1. Co5AgPd (P21/m): EAM (force field) transverse sound velocity vt of the polycrystalline aggregate 2.427 km s⁻¹, Debye characteristic temperature from elastic data 348.0 K
2. RbNaLi2O2 (Pmn21), (100) surface, 3.4 Å film: DFT-PBE (remark: doubtful: it includes the strain energy of another functional's geometry) surface formation energy 0.4 J/m²
3. HgZnS2 (#8): DFT-PBE calculated largest Eg near the Fermi energy 0.572 eV, calculated energy of the lowest unoccupied state relative to the highest occupied state 0.572 eV
4. GeSb2S4 (#160), Ga_Ge, 1 out of 4: DFT (LDA) calculated largest Eg near the Fermi energy 0.369 eV, calculated energy of the lowest unoccupied state relative to the highest occupied state 0.000 eV
5. AlZr2AsTe2 (#115): DFT-PBEsol electronic DOS in a window of about ±0.4 eV centered on the Fermi energy 0.221 states/eV per atom
6. CSi3 (#156), neutral Vac_Si (next to 1 C), 36-atom supercell, Si-rich conditions: r2SCAN+D4 (remark: doubtful: it includes the strain energy of another functional's geometry) E_f -0.5 eV
7. AuRbO (#139), F_O, 25% F-doped: DFT-PBEsol c 5.736 angstrom, average distance from the impurity site to the 2 nearest atoms 2.614 angstrom, volume change per atom 3.306 %
8. scotlandite (PbSO3): DFT-PBE average volume per atom 15 Å3/atom; vs experimental value: volume 14.77 Å³/atom (diffraction)
9. CuAl2 (#63): DFT-PBE electronic DOS in a window of about ±0.2 eV centered on the Fermi energy 0.351 states/eV per atom
10. PdCoGe2 (#4): MACE-MPA-0 (machine-learned potential) compression modulus 96 GPa
11. SnMgSb2 (#160), Bi_Sn, 1 out of 7: WC (remark: doubtful) electronic DOS in a window of about ±0.4 eV centered on the Fermi energy 0.251 states/eV per atom
12. InSb2S4Cl (#12), two-dimensional (2D) nanosheet, 1-layer: PET-OMAD-S+D3(BJ) (machine-learned potential) cleavage energy Ecl 0.7 J/m²
13. CrSe (#194), (11-20) face, t_film = 7.4 Å: DFT-PBEsol (remark: not the ground state) electron work function 4.3 eV
14. ScYLa2O6 (#8), (010) face, t_film = 5.6 Å: DFT (LDA) surface formation energy 1.3 J/m²
15. Al2Li2SiGe3O12 (#1): rigid-ion Morse (force field) compression modulus 113 GPa
16. CuSn4 (Ccce), (110) surface, 5.5 Å film: DFT-PBEsol mean nearest-neighbor separation 2.660 angstrom, film thickness (nucleus to nucleus) 4.480 angstrom, minimum interatomic distance 2.640 angstrom
17. Hg2Th, film, in (11-20) orientation,, approximately 7 Å thick, with Cd on the outermost Hg sites: DFT-PBEsol electron work function 4.0 eV
18. PdAgLi2 (#225): vdW-DF-cx electronic DOS in a window of about ±0.2 eV centered on the Fermi energy 0.224 states/eV per atom, mean magnitude of the group velocity on the Fermi surface 9.365 10⁵ m/s
19. SnTiZrHfS8, two-dimensional (2D) nanosheet: DFT-PBE hole effective mass (harmonic mean over directions) 0.353 mₑ
20. NbTa2Sr3O9 (#164): DFT-PBE electronic DOS in a window of about ±0.4 eV centered on the Fermi energy 0.226 states/eV per atom
21. RhMnP4 (#10), neutral O_i, 24-site supercell: DFT (LDA) (remark: doubtful) displacement d_max of the most displaced host atom 0.668 angstrom
22. Al4Ba, film, in (100) orientation,, approximately 9 Å thick, with Pb on the outermost Al sites: DFT-PBE mean nearest-neighbor separation 2.915 angstrom, z_max − z_min of the atomic positions 8.855 angstrom, substituent–host nearest-neighbor distance in the film 2.896 angstrom
23. BiSb3S3Te3, two-dimensional (2D) nanosheet: DFT (LDA) calculated largest Eg near the Fermi energy 0.602 eV, calculated energy of the lowest unoccupied state relative to the highest occupied state 0.602 eV
24. CaC2-II (#15), (010) face, t_film = 4.1 Å: HSE06@PBE electron affinity χ 1.9 eV